Calculated properties

Ag2MoBr6 (R-3) was studied in HSEsol, where its total magnetic moment per atom equals 0.22 Bohr magnetons per atom.
Within vdW-DF-C09, FePd2Ni (P2/m) is found to have a mean density of states in a window of roughly ±0.2 eV centred on E_F of 0.988 states/eV per atom, a Fermi velocity averaged over the Fermi surface of 2.978 10⁵ m/s, a spin polarisation of the electronic states near the Fermi level of -70.29 %, a Voigt–Reuss–Hill shear modulus of 82.05 GPa, a polycrystalline Young's modulus (Hill) of 217.9 GPa and a maximum site-projected spin moment of 2.986 μ_B.
ordered Mg0.75Cd0.25O (R-3m) was studied in MACE-MPA-0 (machine-learned potential), where its formation energy equals -2.38 eV per atom.
Within DFT-LDA, CH2N4 (P1) (remark: doubtful: it includes the strain energy of another functional's geometry) is found to have a formation energy of -0.08 eV per atom. Measurements on it find a formation enthalpy of 237.1 kJ/mol (quoted from the NIST WebBook).
NdPd2Sn2 (I4/mmm) (-3% uniaxial strain parallel to [100]) was studied in DFT (PBEsol), where its maximum site-projected spin moment equals 3.182 μ_B, its ΔE vs. the undeformed cell equals 1.776 meV per atom and its uniaxial stress σ (positive in tension) equals -1.080 GPa.
ordered CuIn0.5Ga0.5O2 (P-6m2) was studied in r2SCAN+D3(BJ)-ATM, where its formation energy equals -1.37 eV per atom.
In5Te6 (C2/m) (-4.5% equibiaxial strain in (010)) was studied in HSE06 hybrid DFT, where its volume per atom equals 29.4 A^3/atom.
Al2NP (Pmn21) was studied in PET-OMAD-S (machine-learned potential) (remark: without LO-TO splitting), where its highest optical phonon frequency at Γ equals 621 cm-1.
ordered SnCdSe0.5Te1.5 (I4/mmm) was studied in PET-OMAD-S (machine-learned potential), where its bulk modulus equals 48 GPa.
zincblende BN (+2% equibiaxial strain in (111)) was studied in DFT (PBEsol), where its lattice parameter a equals 3.652 Å, its crystallographic density D_x equals 3.385 g/cm³, its mean distance to the closest neighbouring atom equals 1.559 Å, its minimum distance from N to its nearest neighbors equals 1.559 Å, its d_max from N to its first coordination shell equals 1.589 Å and its strain perpendicular to the (111) plane equals -0.325 %. Experimentally, unstrained BN (cubic, F-43m) has a = 3.62 Å. Experimentally, unstrained BN (zincblende, F-43m) has a density of 3.45 g/cm³ (298 K).
Within HSE06 hybrid DFT, TaNiB (Cmcm) (4 GPa) is found to have a volume per atom of 10.8 A^3/atom.
Within PBEsol+DMFT, VFeCoGa (F-43m) (-1.6% uniaxial strain parallel to [001]) is found to have a long-time d-shell moment in the paramagnet (maximum over sites) of 0.546 μ_B, a largest instantaneous d-electron local moment of 1.778 μ_B and a m*/m_band of 1.766.
Within r2SCAN meta-GGA, TiWMoCo5 (Amm2) is found to have a calculated E_gap of 0.00 eV.
Ta2MnPd9 (I4/mmm) (-2.4% uniaxial strain parallel to [100]) was studied in r2SCAN meta-GGA (remark: not the ground state), where its volume per atom equals 14.9 A^3/atom.
Pt2Co5Ni3 (P3m1) (at 20 GPa) was studied in DFT (PBEsol), where its lattice parameter a equals 2.520 Å, its c-axis length equals 19.71 Å, its crystallographic density D_x equals 13.19 g/cm³, its mean distance to the closest neighbouring atom equals 2.392 Å, its minimum distance from Pt to its nearest neighbors equals 2.520 Å and its d_max from Pt to its first coordination shell equals 2.592 Å.
UGeSe (I4/mmm) (+1.5% uniaxial strain along [001]) was studied in HSE06 hybrid DFT, where its mean density of states in a window of roughly ±0.2 eV centred on E_F equals 0.176 states/eV per atom, its spin polarisation of the electronic states near the Fermi level equals 8.16 % and its maximum site-projected spin moment equals 1.949 μ_B. When unstrained UGeSe (UGeTe type, I4/mmm) is measured, the ordered moment is 0.3 μB (for U).